DFT results

Calculations on Ni₂Mg₄La (P4₂/mnm) with r2SCAN yield an average volume per atom of 20 A^3/atom. Calculations on the (100) surface of Gd3B2N4 (Immm) with r2SCAN yield a WF of 3.1 eV. Calculations on InNi₂Pu₂ (P4/mbm) with r2SCAN yield a net magnetization of 0.0 Bohr magnetons per atom. Calculations on VNb₈Co₇La₈Ca₈O₄₈ (P1) with r²SCAN+U yield a ΔEf of -3.1 eV/atom. With r²SCAN, against HSE06's band edges, we obtain for a Nᵢ center in HfZnN₂ (P3m1) a donor energy level below the bottom of the conduction band of 2.29 eV, an acceptor charge transition level referenced to the VBM of 1.50 eV and an ionization energy of the deepest defect level, measured from the nearer band edge of 1.50 eV. With r2SCAN, we obtain for ZrSc₃N₄ (Cmmm) a calculated band gap of 0.0 eV. Calculations on HfGeTe (P4/nmm) (no spin) with r²SCAN+rVV10 yield an average volume per atom of 23 A^3/atom. When HfGeTe (P4/nmm) is measured, the volume is 21.22 Å³/atom (diffraction). Calculations on the (0001) surface of CuGeAsTe (R3m) (slab: large) with r2SCAN yield a r²SCAN adsorption energy of COOH of -0.54 eV, a r²SCAN adsorption energy of HCOO of -1.52 eV and a ΔEad(COOH) − ΔEad(HCOO) from DFT with r²SCAN of 0.98 eV. Calculations on Ni₃Sc₄Si (Pmm2) with r2SCAN yield a B0 of 99 GPa. With r²SCAN+D4, we obtain for ZrTe₃ (P2₁/m) a B0 of 28 GPa. Calculations on CaSi₂B₂O₈ (P-1) with r2SCAN yield a crystal density of 3.77 g/cm3, an energy above the convex hull of competing phases of 161 meV/atom and a cohesive energy (E_coh) of 6.37 eV/atom. Measurements on CaSi2B2O8 (danburite, Pnma) find a density of 3 g/cm³ (298 K). Calculations on a Liᵢ center in TaLiO₂ (P6₃/mmc) with r2SCAN (remark: may include the filling of a band) yield a binding energy for single-Li insertion of -2.99 eV and an insertion voltage V_ins (one Li atom added) of -2.99 V. Calculations on CdAuAg₃(21-1) surface (P2₁/m) with r2SCAN yield a specific surface energy of 0.9 J/m². With r2SCAN, we obtain for GaZr₃C₂(10-10) surface (P6₃/mmc) a WF of 3.4 eV. Calculations on Ag₅Mg₅Sr₂ (Pmmm) with r²SCAN+rVV10 yield a net magnetization of 0.0 Bohr magnetons per atom. Calculations on AuPdDySi₂(103) surface (I-4m2) with r2SCAN yield a specific surface energy of 1.3 J/m². With r2SCAN, we obtain for the (001) surface of ScNbSb (I4/mmm) a WF of 2.9 eV. With a hybrid's calculation of manganese's light (HSE06 ΔSCF on r²SCAN+U's structure, scaled to measurement), we obtain for Al₂₂Mg₇O₄₀ (Cm) (ion: Mn2+) a Mn²⁺ photoluminescence (PL) energy of 2.246 eV. Calculations on α-RbN₃ with r2SCAN yield an average volume per atom of 19 A^3/atom. With HSE06, we obtain for YMoN3 (C2/c) a net magnetization of 0.0 Bohr magnetons per atom. Calculations on Sn₄PbTe₅(110) surface (I4/mmm) with r²SCAN+rVV10 yield a specific surface energy of 0.3 J/m². With HSEsol, we obtain for TaCuO₃ (C2/m) an average volume per atom of 14 A^3/atom. Calculations on YSb₃S₆ (P2₁/m) with r²SCAN+rVV10 yield a crystal density of 4.40 g/cm3, an energy above the convex hull of competing phases of 4 meV/atom and a cohesive energy (E_coh) of 3.94 eV/atom. Calculations on double perovskite TaInBa₂O₆ with derived from HSE06, and from the study of doping limits (r²SCAN, against HSE06's band edges) yield an energy span from the hole-doping limit to the electron-doping limit of 2.96 eV. Calculations on the (001) surface of Sc2Ni5B4 (C2/m) (no spin) with r2SCAN yield a specific surface energy of 1.7 J/m². Calculations on SmBi (Fm-3m) with r²SCAN+rVV10 yield a B0 of 59 GPa. In experiments on it, the bulk modulus is 68 GPa (synchrotron powder XRD under pressure at room temperature). With HSE06, we obtain for MoDy₂O₆ (C2/c) a crystal density of 7.50 g/cm3 and an energy above the convex hull of competing phases of -25 meV/atom. Calculations on Cr₇Ho₈TeO₃₂ (I222) with r²SCAN+U (remark: 4f moments left out) yield a largest site-resolved magnetic moment of 1.45 μ_B, a μ_0M_s of 0.15 T and an E(lowest non-FM order) − E(FM) of 3 meV per magnetic atom. With the single-layer tool (HSE06, on r²SCAN+D4's structure), we obtain for 2H-WS₂ a HSE06 band gap of the free-standing monolayer of 2.31 eV. With DD-r²SCANH with spin-orbit coupling, we obtain for Al5Sb3Te3 (Pmm2) a bandgap difference (lowest direct − fundamental, DD-r2SCANH) of 0.10 eV. With HSE06, we obtain for Hf₁₆FeZn₁₅O₄₈ (P1) a calculated band gap of 3.1 eV. With r2SCAN, we obtain for the (001) surface of MgFeIr (Imma) a WF of 3.9 eV.